With DFT (PBEsol), we obtain for RuNiAgAl2 (space group I4mm) (+2.25% biaxial strain in the (001) plane, other dimensions held) a resistivity from phonons at 300 K (in the basal plane) of 11.64 μΩ cm, a resistivity from phonons at 300 K (along c) of 15.29 μΩ cm, an electron-phonon coupling constant λ of 0.234 and an electrons' mean free path at 300 K of 10.47 nm. With DFT (r2SCAN), we obtain for YCuZnAl2 (space group I4mm) a resistivity from phonons at 300 K (in the basal plane) of 8.901 μΩ cm, a resistivity from phonons at 300 K (along c) of 11.04 μΩ cm, an electron-phonon coupling constant λ of 0.278 and an electrons' mean free path at 300 K of 13.34 nm. Calculations on Nb5WSn2 (space group P-4m2) with DFT (PBEsol) (remark: doubtful) yield a resistivity from phonons at 300 K (in the basal plane) of 149.4 μΩ cm, a resistivity from phonons at 300 K (along c) of 184.8 μΩ cm, an electron-phonon coupling constant λ of 1.133 and an electrons' mean free path at 300 K of 1.119 nm. Calculations on Mg2LaCu2 (space group I4/mmm) with DFT (r2SCAN) yield a resistivity from phonons at 300 K (in the basal plane) of 16.97 μΩ cm, a resistivity from phonons at 300 K (along c) of 17.79 μΩ cm, an electron-phonon coupling constant λ of 0.426 and an electrons' mean free path at 300 K of 6.569 nm. With DFT (r2SCAN), we obtain for BaMgGa (space group P4/nmm) a resistivity from phonons at 300 K (in the basal plane) of 35.42 μΩ cm, a resistivity from phonons at 300 K (along c) of 550.1 μΩ cm, an electron-phonon coupling constant λ of 0.444 and an electrons' mean free path at 300 K of 4.570 nm. With DFT (r2SCAN), we obtain for Ba2AuO4 (space group I4/mmm) (remark: doubtful) a resistivity from phonons at 300 K (in the basal plane) of 40.03 μΩ cm, a resistivity from phonons at 300 K (along c) of 34490 μΩ cm, an electron-phonon coupling constant λ of 0.592 and an electrons' mean free path at 300 K of 5.079 nm. With DFT (r2SCAN), we obtain for Nb2Mo3N5 (space group P-6m2) (on the lattice of W2Mo3N5) a resistivity from phonons at 300 K (in the basal plane) of 57.90 μΩ cm, a resistivity from phonons at 300 K (along c) of 106.3 μΩ cm, an electron-phonon coupling constant λ of 1.377 and an electrons' mean free path at 300 K of 2.221 nm. Calculations on face-centered cubic Ir (-1.5% uniaxial strain along [111]) with DFT (PBEsol) yield a resistivity from phonons at 300 K (in the basal plane) of 4.138 μΩ cm, a resistivity from phonons at 300 K (along c) of 4.201 μΩ cm, an electron-phonon coupling constant λ of 0.389 and an electrons' mean free path at 300 K of 9.454 nm. Experiment gives unstrained Ir (Fm-3m) a resistivity of 5.3 μΩ cm (298 K, near room temperature). Experiment gives unstrained Ir (fcc, Fm-3m) a resistivity of 4.9 μΩ cm and an electron–phonon coupling constant of 0.35. With DFT (r2SCAN), we obtain for Ta3W2Ti (space group P3m1) a resistivity from phonons at 300 K (in the basal plane) of 24.42 μΩ cm, a resistivity from phonons at 300 K (along c) of 25.31 μΩ cm, an electron-phonon coupling constant λ of 0.612 and an electrons' mean free path at 300 K of 3.771 nm. Calculations on LaAuGa3 (space group I4mm) with DFT (PBEsol) yield a resistivity from phonons at 300 K (in the basal plane) of 20.25 μΩ cm, a resistivity from phonons at 300 K (along c) of 23.51 μΩ cm, an electron-phonon coupling constant λ of 0.322 and an electrons' mean free path at 300 K of 10.88 nm. With DFT (PBEsol), we obtain for Ga2NAs (space group R3m) (at 6 GPa) a resistivity from phonons at 300 K (in the basal plane) of 38.36 μΩ cm, a resistivity from phonons at 300 K (along c) of 79.91 μΩ cm, an electron-phonon coupling constant λ of 0.289 and an electrons' mean free path at 300 K of 10.64 nm. With DFT (r2SCAN), we obtain for BaAl3Si (space group I4mm) a resistivity from phonons at 300 K (in the basal plane) of 19.71 μΩ cm, a resistivity from phonons at 300 K (along c) of 72.59 μΩ cm, an electron-phonon coupling constant λ of 0.435 and an electrons' mean free path at 300 K of 8.471 nm. Calculations on KNi2Se2 (space group I4/mmm) (at 12 GPa) with DFT (PBEsol) yield a resistivity from phonons at 300 K (in the basal plane) of 61.51 μΩ cm, a resistivity from phonons at 300 K (along c) of 120.1 μΩ cm, an electron-phonon coupling constant λ of 0.768 and an electrons' mean free path at 300 K of 2.041 nm. When KNi2Se2 (I4/mmm) at ambient pressure is measured, the resistivity is 350 μΩ cm (polycrystal, 295 K). Calculations on MgPd2Cu (space group P4/mmm) with DFT (r2SCAN) yield a resistivity from phonons at 300 K (in the basal plane) of 3.648 μΩ cm, a resistivity from phonons at 300 K (along c) of 5.033 μΩ cm, an electron-phonon coupling constant λ of 0.105 and an electrons' mean free path at 300 K of 41.73 nm. With DFT (r2SCAN), we obtain for HfPdZnSi2 (space group I-4m2) a resistivity from phonons at 300 K (in the basal plane) of 35.64 μΩ cm, a resistivity from phonons at 300 K (along c) of 43.01 μΩ cm, an electron-phonon coupling constant λ of 0.331 and an electrons' mean free path at 300 K of 9.675 nm. Calculations on Hf2N (space group P-3m1) with DFT (PBEsol) yield a resistivity from phonons at 300 K (in the basal plane) of 46.63 μΩ cm, a resistivity from phonons at 300 K (along c) of 38.10 μΩ cm, an electron-phonon coupling constant λ of 0.649 and an electrons' mean free path at 300 K of 2.738 nm. With DFT (r2SCAN), we obtain for K (space group Im-3m) (-2% biaxial strain in the (001) plane) a resistivity from phonons at 300 K (in the basal plane) of 3.417 μΩ cm, a resistivity from phonons at 300 K (along c) of 3.532 μΩ cm, an electron-phonon coupling constant λ of 0.107 and an electrons' mean free path at 300 K of 66.06 nm. In experiments on unstrained K (Im-3m), the resistivity is 6.29 μΩ cm (273 K, printed as conductivity) and the electron–phonon coupling constant is 0.11 (point-contact (transport-like) lambda, free-electron model, point-contact spectroscopy). In experiments on unstrained K (bcc, Im-3m), the resistivity is 6.29 μΩ cm (273 K). With DFT (PBEsol), we obtain for SrCu2In2 (space group I4/mmm) (on the lattice of SrIr2In2) a resistivity from phonons at 300 K (in the basal plane) of 10.49 μΩ cm, a resistivity from phonons at 300 K (along c) of 16.69 μΩ cm, an electron-phonon coupling constant λ of 0.369 and an electrons' mean free path at 300 K of 10.09 nm. Calculations on Nb2CuCS2 (space group P3m1) with DFT (r2SCAN) yield a resistivity from phonons at 300 K (in the basal plane) of 47.51 μΩ cm, a resistivity from phonons at 300 K (along c) of 290.9 μΩ cm, an electron-phonon coupling constant λ of 0.631 and an electrons' mean free path at 300 K of 3.181 nm. With DFT (r2SCAN), we obtain for V4Ga2CN (space group P-3m1) a resistivity from phonons at 300 K (in the basal plane) of 17.13 μΩ cm, a resistivity from phonons at 300 K (along c) of 112.4 μΩ cm, an electron-phonon coupling constant λ of 0.312 and an electrons' mean free path at 300 K of 5.751 nm. With DFT (r2SCAN), we obtain for Nb2Ta2CN3 (space group P3m1) (on the lattice of Nb2Mo2CN3) a resistivity from phonons at 300 K (in the basal plane) of 44.09 μΩ cm, a resistivity from phonons at 300 K (along c) of 388.5 μΩ cm, an electron-phonon coupling constant λ of 0.889 and an electrons' mean free path at 300 K of 2.300 nm. With DFT (r2SCAN), we obtain for HfZrTiN3 (space group P6_3mc) a resistivity from phonons at 300 K (in the basal plane) of 48.80 μΩ cm, a resistivity from phonons at 300 K (along c) of 11.87 μΩ cm, an electron-phonon coupling constant λ of 0.459 and an electrons' mean free path at 300 K of 6.214 nm. Calculations on TiAuZn (space group P6_3/mmc) with DFT (r2SCAN) yield a resistivity from phonons at 300 K (in the basal plane) of 52.38 μΩ cm, a resistivity from phonons at 300 K (along c) of 19.19 μΩ cm, an electron-phonon coupling constant λ of 0.451 and an electrons' mean free path at 300 K of 4.729 nm. With DFT (PBEsol), we obtain for TiTa2N (space group P4/nmm) (on the lattice of TiV2N) a resistivity from phonons at 300 K (in the basal plane) of 12.15 μΩ cm, a resistivity from phonons at 300 K (along c) of 34.24 μΩ cm, an electron-phonon coupling constant λ of 0.488 and an electrons' mean free path at 300 K of 6.570 nm.